DFT results

At the SevenNet-0 (machine-learned potential) level, rhombohedral CsClF6 [R-3m, no. 166] shows a mean atomic volume of 20 Å^3/atom.

According to HSE06+D3(BJ), Bi3SbS4Br4 [P1] (+2.4% biaxial strain in the (100) plane) (remark: without LO-TO splitting) has a top zone-centre optical mode of 335 1/cm.

According to GGA-PBEsol, B2 CoGa [Pm-3m, no. 221] (under 6 GPa pressure) has a mean atomic volume of 11 Å^3/atom. In the lab, CoGa (Pm-3m) at ambient pressure shows a volume of 11.92 Å³/atom (diffraction).

According to r²SCAN, tetragonal La2MgCd [P4/mmm, no. 123] (remark: without LO-TO splitting) has a top zone-centre optical mode of 197 1/cm.

At the GGA-PBEsol level, rhombohedral Li2SiTeO6 [R3, no. 146] shows a reciprocal of the direction-averaged inverse hole effective mass of 3.090 m_0, an arithmetic mean of the Voigt and Reuss shear moduli of 42.11 GPa, a Young's modulus (Voigt–Reuss–Hill average) of 109.6 GPa, an elastic constant C11 of 298.8 GPa and an elastic constant C12 of 108.7 GPa.

According to PET-OMat-S (machine-learned potential), trigonal Al2BP3 [P3m1, no. 156] has a mean κ_lat (T = 300 K) of 29.28 W m⁻¹ K⁻¹, a basal-plane (⊥ c) lattice thermal conductivity at T = 300 K of 28.28 W m⁻¹ K⁻¹, a lattice contribution to the c-axis thermal conductivity at 300 K of 31.29 W m⁻¹ K⁻¹ and a directionally averaged lattice thermal conductivity at 300 K without isotope scattering of 29.38 W m⁻¹ K⁻¹.

According to GGA-PBEsol, monoclinic Cu2HgGeTeS2Se [Cm, no. 8] has a mean atomic volume of 22 Å^3/atom.

According to HSE, tetragonal Y2ScZn [P4mm, no. 99] has a DOS within ~0.2 eV of EF of 0.787 states/eV per atom and an avg. Fermi velocity vF of 2.522 10⁵ m/s.